compound; symmetry; method; volume [Å³ per atom]; experiment
rock-salt InTe; -; r2SCAN; 30.2; volume = 29.22 Å³/atom (diffraction)
Ni2ZnGa; P4/mmm; PBEsol; 11.7; -
NiCoFe; P3m1, No. 156; EAM (force field); 11.2; -
AlGaScInO6; R3, No. 146; PBEsol; 10.6; -